N12 run on Sr2Sc2O5 in C2/m finished: computed E_gap = 3.8 eV
DFT-r2SCAN run on Al2Mo in No. 65 finished: lowest q = 0 optical phonon frequency ν_opt (minus sign if imaginary) = 147.3 1/cm
HSEsol run on AgBrCl2Pb in No. 6 finished: computed E_gap = 3.4 eV
WC run on As2La3Sb in No. 71 finished: electronic DOS in a window of about ±0.4 eV centered on the Fermi energy = 0.201 states/eV per atom
MACE-MPA-0 (machine-learned potential) run on IrNiSi in No. 131 finished: second-order elastic constant C44 = 63.40 GPa, VRH Poisson's ratio = 0.342, isotropic aggregate VP = 5.030 km s⁻¹, isotropic aggregate VS = 2.466 km s⁻¹, θD from the mean sound velocity = 343.5 K
DFT-r2SCAN run on GaAs in P63/mmc finished: volumetric mass density = 6.283 g/cm^3, average nearest-neighbor distance ⟨dNN⟩ = 2.675 Å, length of lattice vector a = 3.736 Å, lattice parameter c = 6.324 Å, shortest Ga nearest-neighbor distance = 2.675 Å; vs experiment: GaAs (zincblende, F-43m): density = 5.3 g/cm³ (300 K)
OFR2 run on Zr3S2Se4 in P3m1 finished: reciprocal of the direction-averaged inverse hole effective mass = 0.290 mₑ
PBE0 run on CuAu-ordered GaAlN2 in P-4m2, at 5 GPa finished: computed lowest direct bandgap = 5.095 eV
DFT-r2SCAN run on InN3Sc2 in No. 164, under 4 GPa pressure finished: length of lattice vector a = 3.220 Å, lattice parameter c = 7.787 Å, volumetric mass density = 5.861 g/cm^3, average nearest-neighbor distance ⟨dNN⟩ = 2.252 Å, shortest N–neighbor distance in the first coordination shell = 2.236 Å, longest N–neighbour distance in the first coordination sphere = 2.304 Å
SG4 run on BaCo2Si2 in I4/mmm finished: electronic DOS in a window of about ±0.2 eV centered on the Fermi energy = 0.377 states/eV per atom
DFT-PBEsol run on S2SeSn7Te4 in No. 160 finished: computed E_gap = 0.0 eV
DFT-PBEsol run on AgCo2Sn4 in No. 166 finished: volume per atom = 19 Å³ per atom
HSE06+BSE run on BaO2S2SrZn2 in No. 156 finished: refractive index at λ = 589 nm from the Bethe–Salpeter equation = 2.368
TM run on B2 CuPd in No. 221, -1% isotropic strain within the (111) plane finished: computed E_gap = 0.0 eV; vs experiment: unstrained CuPd (Pm-3m): band gap = 0 eV (metallic, no gap)
DFT-PBEsol run on Mg2SnTe4Tl2 in No. 12 finished: volume per atom = 32 Å³ per atom
DFT (LDA) run on BCa2HN2 in No. 166 finished: volume per atom = 15 Å³ per atom; vs experiment: BCa2HN2 (Pnma): volume = 14.04 Å³/atom (diffraction)
DFT (LDA) run on MoN2Zn in No. 194 (remark: doubtful: the gap is so narrow that the bands may be inverted) finished: reciprocal of the direction-averaged inverse hole effective mass = 0.798 mₑ
DFT-r2SCAN run on Zn2SSe in R3m finished: volumetric mass density = 4.753 g/cm^3, average nearest-neighbor distance ⟨dNN⟩ = 2.363 Å, length of lattice vector a = 3.908 Å, lattice parameter c = 19.16 Å, mean Zn-site bond distance (CN = 4) = 2.395 Å
DFT (LDA) run on HfZr3Ta4N4 in I4mm finished: computed E_gap = 0.0 eV
DFT-r2SCAN run on Sr2Cu2NiO2Se2 in I4/mmm finished: volume per atom = 17 Å³ per atom
DFT-r2SCAN run on SnTe in Pnma finished: volumetric mass density = 6.187 g/cm^3, average nearest-neighbor distance ⟨dNN⟩ = 2.972 Å, length of lattice vector a = 9.021 Å, b-axis length = 4.420 Å, lattice parameter c = 6.632 Å, mean Sn-site bond distance (CN = 8) = 3.449 Å; vs experiment: SnTe (cubic, Fm-3m): density = 6.445 g/cm³ (298 K)
DFT-HSE06 run on Pb4SSe3 in No. 221 (remark: doubtful: it includes the strain energy of another functional's geometry) finished: mixing energy relative to PbSe and PbS in the Fm-3m structure = 9.736 meV/atom
rMS-RPBEl run on BIn4Sb5 in No. 44, +1% isotropic strain within the (001) plane finished: computed E_gap = 0.0 eV
DFT-PBEsol run on Hg2MgPbS4 in No. 121 finished: second-order elastic constant C13 = 46.61 GPa, second-order elastic constant C33 = 55.25 GPa, second-order elastic constant C44 = 5.11 GPa, VRH Poisson's ratio = 0.441, isotropic aggregate VP = 3.193 km s⁻¹, isotropic aggregate VS = 1.041 km s⁻¹
DFT-r2SCAN run on Cs2Pt3Te4 in No. 69 finished: volume per atom = 35 Å³ per atom
r2SCAN0 run on In2AlBAs4 in Amm2, +2.25% biaxial strain in the (001) plane, other dimensions held finished: energy relative to the unstrained structure = 12.07 meV/atom, half-trace of the in-plane stress tensor (compression negative) = 3.601 GPa
PBEsol+U run on CuNbO6V in No. 1 (remark: doubtful) finished: me* = 3.80 mₑ
DFT-PBEsol run on CdSe4Zn3 in No. 160 (remark: doubtful) finished: c-axis lattice thermal conductivity at 300 K = 5.009 W/(m·K)
DFT (LDA) run on HfZr2SiC4 in P3m1 finished: computed E_gap = 0.6 eV
DFT-PBEsol run on Cd2Mg2Se5TeZn2 in No. 6 finished: me* = 0.10 mₑ
DFT-HSE06 run on MnCoPtNi in Pmmm, +1.5% biaxial strain in the (001) plane finished: volume per atom = 14 Å³ per atom
DFT-r2SCAN run on RuSrZn in No. 187 finished: formation enthalpy = 0.2 eV atom⁻¹